First-principles data

| Formula | Symmetry | Case | Theory | Remark | Result | measured |
|---|---|---|---|---|---|---|
| BaFe2S3 | Cmcm | (110) surface, 13.2 Å film | PBEsol | doubtful | mean distance to the nearest neighbour 2.309 Å; distance between the film's outermost nuclei 12.05 Å; shortest distance between two atoms 2.134 Å | - |
| ZrCl₄ | P1̄ | - | PBE+D3(BJ) | - | lattice constant a 6.208 Å; lattice constant b 6.325 Å; lattice constant c 7.407 Å | - |
| MgCdZn2O4 | Cm | Fe substituting for Zn (site 2 of 2), 1 in 8 | PBEsol | doubtful: the moment doesn't fit the electron count, so bands are partly filled on this k-mesh | net spin moment of the cell 4.544 μB; largest spin moment on one atom 3.773 μB | - |
| Mo₂CrB₁₂ | Immm | - | PBEsol | - | density 5.139 g/cm³; mean distance to the nearest neighbour 1.844 Å; lattice constant a 4.884 Å; lattice constant b 5.671 Å; lattice constant c 8.717 Å; mean distance from Cr to its 12 nearest neighbours 2.201 Å | - |
| (001) Pd₂GeSi surface | P2₁ | 5.4 Å thin film | PET-MAD-S 1.6 (machine-learned potential) | - | surface energy 0.82 J/m2 | - |
| LiTlGe | P63mc | - | SCAN | - | density of states within about 0.4 eV of the Fermi level 0.176 states/eV per atom | - |
| MgZn3Te4 | P63mc | - | PET-MAD-S 1.6 (machine-learned potential) | - | volume 29.8 Å³/atom | - |
| MgCdZr2Ni4In2 | Amm2 | - | PET-OMat-S (machine-learned potential) | - | shear modulus (Hill average) 37.58 GPa; Young's modulus (Hill average) 100.3 GPa; highest zone-centre vibration of the computed cell 245.8 cm⁻¹ | - |
| epsilon-GaTe | - | ultrathin sheet, number of layers: 1 | vdW-DF2 | - | ionization energy 5.47 eV | GaTe (C2/m): ionisation energy 4.95 eV |
| MoO₃-II | P2₁/m | - | PBE0@PBE | - | calculated band gap 4.04 eV | MoO3 (orthorhombic alpha-MoO3, Pnma): band gap 3.2 eV |
| (010) Cu₂Ni surface | Immm | 3.5 Å thin film | vdW-DF-cx | - | calculated band gap 0.00 eV | - |
| (101̄0) ScInO₃ surface | P6₃/mmc | 6.0 Å thin film | MACE-MPA-0+D3(BJ) (machine-learned potential) | - | surface energy 1.26 J/m2 | - |
| HfRhGe | P-62m | - | PET-MAD-S 1.6 (machine-learned potential) | - | energy of formation -0.93 eV/atom | - |
| (110) zinc-blende AlP surface | - | 9.6 Å thin film | PBE+D3 | - | electron affinity 4.53 eV | - |
| Al5P2As3 | R3m | (11-20) surface, 4.0 Å film | PBE+D4 | doubtful: it includes the strain energy of another functional's geometry | surface energy 0.85 J/m2 | - |
| cubic HfO2 | Fm-3m | - | PBEsol | - | volume 10.5 Å³/atom | volume 11.15 Å³/atom (diffraction) |